RPBE run on ordered Ga0.5Al0.5N (P3m1, No. 156) finished: electron effective mass m* = 0.22 mₑ
r²SCAN run on VAl3 (I4/mmm), on the lattice of AgAl3 finished: ⟨v_F⟩ = 2.237 10⁵ m/s
LDA run on SiPt (Pmma) (remark: doubtful) finished: ⟨v_F⟩ = 6.520 10⁵ m/s
GGA-PBE run on YAuGe (P63mc) (remark: doubtful) finished: DOS within ~0.2 eV of E_F = 0.148 states/eV per atom
PET-OMAD-S (machine-learned potential) run on rock-salt hafnium carbide, at 12 GPa (remark: without LO-TO splitting) finished: ω_max(Γ) = 436 1/cm
GGA-PBEsol run on ordered Cd0.5Zn0.5S (P-4m2, No. 115) finished: bulk modulus = 70 GPa
GGA-PBEsol run on gamma-titanium aluminide (P4/mmm, No. 123), -1.5% biaxial strain in the (001) plane finished: lowest ω_opt(Γ) (< 0 if imaginary) = 267.7 1/cm
GFN1-xTB (tight binding) run on Ge (germanium), at 2 GPa finished: theoretical band gap = 0.00 eV
TPSS run on zinc-blende aluminum phosphide (F-43m, No. 216), +3% biaxial strain in the (001) plane finished: orientationally averaged effective hole mass (harmonic average) = 0.349 mₑ, strain energy = 14.03 meV/atom, direction-averaged in-plane stress σ_ip (positive for tension) = 3.547 GPa
GGA-PBEsol run on epsilon-Ti2N (P42/mnm), +2.4% uniaxial strain along [110] finished: intrinsic resistivity at 300 K = 23.8 μΩ-cm
GLLB-SC run on Ba2PI (R-3m) finished: theoretical band gap = 2.80 eV
HSE06@PBE run on Na2HgO2 (I4/mmm, No. 139) finished: theoretical E_g^dir = 3.186 eV
GGA-PBEsol run on antifluorite Be2B (Fm-3m) finished: density = 2.029 g/cm^3, mean nearest-neighbour distance = 1.972 angstrom, lattice constant a = 4.554 angstrom, ⟨d_NN⟩ (B site, 8-fold coordination) = 1.972 angstrom [experimental value: density 1.89 g/cm³ (theoretical density), a = 4.661 Å (fluorite type)]
GGA-PBEsol run on Ba2NH (barium nitride hydride) (R-3m, No. 166) finished: volume per atom = 23.2 Å3/atom [experimental value: volume 23.97 Å³/atom (293 K, diffraction)]
MACE-MPA-0 (machine-learned potential) run on Ti2CuGa (I4/mmm) finished: bulk modulus = 109 GPa
PBE+SOC run on Rb (Im-3m), -1.6% biaxial strain in the (001) plane finished: theoretical band gap = 0.00 eV [experimental value: unstrained Rb (Im-3m): band gap 0 eV (a metal, no gap)]
r²SCAN run on fluorite-type CoSi2 (Fm-3m), -3% uniaxial strain along [001] finished: volume per atom = 12.4 Å3/atom [experimental value: unstrained CoSi2 (Fm-3m): volume 12.87 Å³/atom (diffraction)]
r²SCAN run on AlB2-type scandium diboride finished: ab-plane ρ × λ = 9.950 10⁻¹⁶ Ω m², bulk resistivity × MFP, c direction = 12.28 10⁻¹⁶ Ω m²
GGA-PBEsol run on MgGeN2 (magnesium germanium nitride) (P3m1, No. 156), +3% biaxial strain in the (0001) plane, other dimensions held finished: strain energy = 20.92 meV/atom, direction-averaged in-plane stress σ_ip (positive for tension) = 8.953 GPa
PET-OMAD-S (machine-learned potential) run on Li5Mg3 (Cmmm, No. 65) finished: bulk modulus = 22 GPa
HSEsol run on Lu2InN3 (P-3m1, No. 164) finished: theoretical E_g^dir = 3.186 eV
GGA-PBE run on B2 ruthenium aluminide (Pm-3m, No. 221) finished: volume per atom = 13.7 Å3/atom [experimental value: volume 13.39 Å³/atom (diffraction)]
PET-MAD-S 1.6 (machine-learned potential) run on HfTiGe2Si2 (F222) finished: formation enthalpy = -0.42 eV atom⁻¹
GGA-PBEsol run on Ir (iridium) finished: DOS within ~0.2 eV of E_F = 0.895 states/eV per atom, ⟨v_F⟩ = 8.023 10⁵ m/s, directionally averaged bare plasma frequency = 10.72 eV, (ρλ)_avg over directions = 3.700 10⁻¹⁶ Ω m² [experimental value: Ir (Fm-3m): product of resistivity and mean free path 3.8 10⁻¹⁶ Ω m² (film, 295 K, by Fuchs' model, Fuchs-Sondheimer fit of resistivity against thickness)]
GGA-PBE run on zircon (ZrSiO4), at 5 GPa finished: theoretical E_g^dir = 4.974 eV
GGA-PBE run on IrCu (P4/mmm) finished: theoretical band gap = 0.00 eV
r²SCAN run on VFeSb (F-43m, No. 216) finished: formation enthalpy = -0.13 eV atom⁻¹
MACE-MPA-0 (machine-learned potential) run on D022 TiAl3 (I4/mmm), -2% uniaxial strain along [110] finished: strain energy = 6.000 meV/atom, longitudinal stress in uniaxial tension (+) or compression (−) = -6.378 GPa
PET-MAD-S 1.6 (machine-learned potential) run on MnP-type iridium monosilicide (Pnma, No. 62) (remark: doubtful: it relaxed to a cell whose proportions differ from the given one's by over 8%) finished: volume per atom = 14.4 Å3/atom [experimental value: volume 13.99 Å³/atom (diffraction)]
GGA-PBEsol run on TiSiC2 (P3m1, No. 156), +2% uniaxial strain along [0001], other dimensions held finished: orientationally averaged effective hole mass (harmonic average) = 0.382 mₑ, strain energy = 2.744 meV/atom, longitudinal stress in uniaxial tension (+) or compression (−) = 3.970 GPa
r²SCAN run on fluorite-type nickel disilicide, -2.25% uniaxial strain along [001], other dimensions held finished: intrinsic resistivity at 300 K = 11.2 μΩ-cm [experimental value: unstrained NiSi2 (Fm-3m): resistivity 50 μΩ cm]
GGA-PBE run on KH (Fm-3m) (remark: without LO-TO splitting) finished: ω_max(Γ) = 437 1/cm